DFT results

Formula & Symmetry & System & measured & Functional & V/N [Å³/atom] \\
\hline
Cu$_{2}$SnBr$_{6}$ & No. 148 & - & - & vdW-DF3-opt2 & 27.0 \\
CoRh(BO$_{3}$)$_{2}$ & No. 148 & spin polarization neglected & - & r2SCAN+U & 8.4 \\
PaIr$_{2}$Ga & No. 62 & - & - & DFT (r2SCAN) & 18.0 \\
potassium tetrachloroplatinate(II) & P4/mmm, No. 123 & - & volume = 29.23 Å³/atom (diffraction) & DFT (r2SCAN) & 29.1 \\
Ni3PtN & Pm-3m & - & - & DFT (r2SCAN) & 10.7 \\
PdICl & No. 14 & - & - & r2SCAN+rVV10 & 27.7 \\
Sm$_{2}$V$_{2}$O$_{3}$S$_{2}$ & No. 139 & - & - & DFT (r2SCAN) & 15.2 \\
Ca$_{2}$Cu$_{3}$O$_{2}$Cl$_{4}$ & No. 139 & - & - & r2SCAN+rVV10 & 17.0 \\
K$_{2}$Ni$_{3}$Te$_{4}$ & No. 166 & - & - & DFT (r2SCAN) & 29.8 \\
Li$_{3}$AgO$_{2}$ & No. 45 & - & - & DFT (r2SCAN) & 10.5 \\
CsAl$_{2}$I$_{7}$ & No. 80 & - & - & DFT-PBE & 77.5 \\
CsTaSe5 & P21 & - & - & r2SCAN+rVV10 & 31.9 \\
YSc$_{2}$Si$_{2}$ & No. 26 & - & - & DFT (r2SCAN) & 20.9 \\
UB$_{2}$N$_{4}$ & No. 21 & - & - & DFT (r2SCAN) & 8.8 \\
Sm$_{4}$N$_{2}$S$_{3}$ & No. 12 & - & volume = 22.37 Å³/atom (diffraction) & DFT-PBE & 23.0 \\
non-modulated tetragonal Ni$_{2}$FeGa & - & - & - & DFT-PBE & 11.8 \\
YNiIn2 & Cmcm & - & volume = 20.52 Å³/atom (diffraction) & DFT (r2SCAN) & 20.6 \\
RbBrCl$_{4}$ & No. 140 & - & - & r2SCAN+rVV10 & 31.4 \\
MgO & No. 225 & - & volume = 9.35 Å³/atom (300 K, diffraction) & r2SCANh & 9.2 \\
LiMn$_{6}$Ga$_{2}$Ge$_{4}$ & No. 38 & - & - & DFT (r2SCAN) & 15.1 \\
Ag$_{2}$MnHfSe$_{4}$ & No. 121 & - & - & DFT-PBE & 27.2 \\
RbAuBr$_{2}$ & No. 121 & - & - & r2SCAN+rVV10 & 32.9 \\
BaBe$_{2}$As$_{2}$ & No. 140 & - & - & DFT (r2SCAN) & 23.7 \\
rhombohedral BaTiO$_{3}$ & - & - & volume = 12.85 Å³/atom (diffraction) & r2SCAN+rVV10 & 12.8 \\
delafossite CoPdO$_{2}$ & - & - & - & DFT (r2SCAN) & 10.2 \\
2H-MoSe$_{2}$ & No. 194 & - & - & r2SCAN+rVV10 & 20.6 \\
MnCr$_{2}$O$_{6}$ & No. 136 & - & - & r2SCAN+rVV10 & 9.3 \\
RbAlF$_{4}$ & No. 189 & - & RbAlF4 (P4/mbm): volume = 13.75 Å³/atom (diffraction) & DFT (r2SCAN) & 14.6 \\
TaOs & P4/mmm & - & - & DFT (r2SCAN) & 16.0 \\
YHf3N4 & Cmmm & - & - & DFT (r2SCAN) & 12.2 \\
KMn$_{2}$AsS & No. 65 & - & - & DFT (r2SCAN) & 23.0 \\
V$_{2}$SiO$_{4}$ & No. 227 & - & - & r2SCAN+U & 10.0 \\